Calculated properties

formula	symmetry	theory	remark	result	measured
MoCl$_{5}$	P$\bar{1}$, No. 2	optB88-vdW//rev-vdW-DF2	not checked against measurements; has imaginary modes; open d shells are described poorly without a U	formation enthalpy -1.07 eV/atom	MoCl5 (C2/m): formation enthalpy -126 kcal/mol (298 K)
RhF$_{3}$	R$\bar{3}$c, No. 167	r2SCAN+rVV10//rev-vdW-DF2	not checked against measurements	formation enthalpy -1.84 eV/atom	formation enthalpy -143.6 kcal/mol (298 K)
σ-Ta$_{2}$Al	-	r2SCAN+rVV10//rev-vdW-DF2	-	formation enthalpy -0.30 eV/atom	formation enthalpy -34.2 kJ/mol (298 K, Knudsen effusion mass spectrometry)
CsCl-type RuAl	-	rev-vdW-DF2 in VASP	-	formation enthalpy -0.63 eV/atom	formation enthalpy -124.1 kJ/mol, or -0.6431 eV/atom (powder, direct synthesis calorimetry)
γ-VH$_{2}$	-	RPBE//rev-vdW-DF2	not checked against measurements	formation enthalpy -0.12 eV/atom	-
B20 CoSi	-	rev-vdW-DF2	-	formation enthalpy -0.58 eV/atom	formation enthalpy -24 kcal/mol (FeSi type)
Ni3Si2	Cmcm	r2SCAN+rVV10//rev-vdW-DF2	-	formation enthalpy -0.51 eV/atom	Ni3Si2 (Cmc21): formation enthalpy -55.5 kcal/mol (298 K)
WO$_{2}$F$_{2}$	Cmcm, No. 63	RPBE//rev-vdW-DF2	not checked against measurements; has imaginary modes	formation enthalpy (from solid W and O₂ gas and F₂ gas) -2.32 eV/atom	-